inverse spinel Co2SnO4 (space group Imma) / PBE+U / volume per atom: 12 A^3/atom
Te (space group Pm-3m), -3% [110] uniaxial strain / rSCAN / volume per atom: 32 A^3/atom [experiment: unstrained Te (P3121): volume = 33.99 Å³/atom (diffraction)]
SiGe2N4 (space group I-42d), -0.5% (001) biaxial strain / PET-OMat-S (machine-learned potential) / volume per atom: 11 A^3/atom
CrTiSiN (space group R3m), -2% (0001) biaxial strain / PBEsol / volume per atom: 11 A^3/atom
K2SrGeI6 (space group P4/mmm), P = 1.5 GPa / PBE / volume per atom: 44 A^3/atom
Al2PAs (space group P3m1) / LDA / volume per atom: 21 A^3/atom
Cu2AlGaO4 (space group P-3m1), -3% biaxial strain in the (0001) plane / MACE-MPA-0 (machine-learned potential) / volume per atom: 10 A^3/atom
MgCr3Ni4O12 (space group Im-3) / PBE+U / volume per atom: 10 A^3/atom
Cs2FeCdSi6N6 (space group Fm-3m) / MACE-MPA-0 (machine-learned potential) / volume per atom: 29 A^3/atom
Ga4Te3Se (space group P-6m2) / PBE+D3(BJ) / volume per atom: 29 A^3/atom
HfSnS4 (space group Cmmm), -1.6% (001) biaxial strain / r2SCAN / volume per atom: 22 A^3/atom
CrNbAs2Cl2 (space group P-6m2) / rev-vdW-DF2 / volume per atom: 19 A^3/atom
CuNb (space group Cmcm) / PET-MAD-S 1.6 (machine-learned potential) / volume per atom: 15 A^3/atom
CoPtGeSi (space group Pmn21) / SevenNet-0 (machine-learned potential) / volume per atom: 14 A^3/atom
ZrTiS4 (space group P-4m2), P = 8 GPa / r2SCAN / volume per atom: 18 A^3/atom
cubic SrTiO3 (space group Pm-3m) / PBE / volume per atom: 12 A^3/atom [experiment: volume = 11.85 Å³/atom (diffraction)]
GeSb2S4 (space group I-4m2) / PBEsol / volume per atom: 22 A^3/atom
rhombohedral WS2, P = 1.5 GPa / MACE-MPA-0+D3(BJ) (machine-learned potential) / volume per atom: 17 A^3/atom [experiment: WS2 (R3m) at ambient pressure: volume = 17.74 Å³/atom (diffraction)]
PtGe2 (space group Cmce) / MACE-MPA-0 (machine-learned potential) / volume per atom: 18 A^3/atom [experiment: PtGe2 (Pnnm): volume = 17.39 Å³/atom (diffraction)]
TiO2 (space group P6222), -4.5% (11-20) biaxial strain / PBEsol / volume per atom: 19 A^3/atom [experiment: unstrained TiO2 (P42/mnm): volume = 10.39 Å³/atom (300 K, diffraction)]
Ga3AlO6 (space group Cm), +1.6% (001) biaxial strain / GFN1-xTB (tight binding) / volume per atom: 11 A^3/atom
Be2Hf2AlSb (space group P-6m2), -0.8% (0001) biaxial strain / LDA / volume per atom: 16 A^3/atom
B5P3As2 (space group R3m), +1.5% [0001] uniaxial strain / GFN1-xTB (tight binding) / volume per atom: 13 A^3/atom
NbTaC2 (space group P4/mmm) / TPSS / volume per atom: 11 A^3/atom